DFT results

Task: estimate the MACE-MPA-0 (machine-learned potential) result for Pt5La (#191).
Answer: volume 19.1 Å³/atom
Experiment gives it a volume of 18.42 Å³/atom (diffraction).

Q: What does GGA-PBEsol give for Pb4Pd (#68) (-0.5% uniaxial strain parallel to [010])?
A: The volume is 26.8 Å³/atom.

Q: What does PET-MAD-S 1.6+D3(BJ) (machine-learned potential) give for wurtzite cadmium(II) sulfide?
A: The volume is 25.0 Å³/atom.
In the lab, CdS (P63mc) shows a volume of 25.12 Å³/atom (diffraction).

Q: What does SevenNet-0 (machine-learned potential) give for MoCr2O9 (#65)?
A: The volume is 13.9 Å³/atom.

Q: What does DFT-LDA give for zinc-blende ZnS (#216)?
A: The volume is 19.0 Å³/atom.
In experiments on it, the volume is 20.51 Å³/atom (diffraction).

Q: What does GGA-PBEsol give for Al4Ag (#139)?
A: The volume is 16.2 Å³/atom.

Q: What does GGA-PBE give for Ca2Ag3Ga3 (Pm) (-3% biaxial strain in the (010) plane)?
A: The volume is 20.7 Å³/atom.

Q: What does GGA-PBE give for SnSiO4 (#22)?
A: The volume is 17.8 Å³/atom.

Q: What does PBE+D3 give for Ge2CO2 (I-4m2) (-3% biaxial strain in the (001) plane)?
A: The volume is 12.1 Å³/atom.

Task: estimate the PBE+U result for MgV2C4O12 (C2).
Answer: volume 11.0 Å³/atom

Task: estimate the GGA-PBE result for Ga2Nb (#180).
Answer: volume 17.0 Å³/atom

Task: estimate the PET-OMAD-S (machine-learned potential) result for TiSiC2 (#186).
Answer: volume 11.6 Å³/atom

Task: estimate the GGA-PBEsol result for AlSi2O6 (#21) (ε_biax = -3% in the (001) plane).
Answer: volume 14.8 Å³/atom

Q: What does GGA-PBEsol give for Ti2WNbO8 (#10) (ε_biax = +2% in the (010) plane)?
A: The volume is 11.1 Å³/atom.

Task: estimate the DFT-LDA result for Pb4ZnSe5 (I4/mmm).
Answer: volume 26.5 Å³/atom

Q: What does MACE-MPA-0 (machine-learned potential) give for Nb2S5 (#25)?
A: The volume is 22.9 Å³/atom.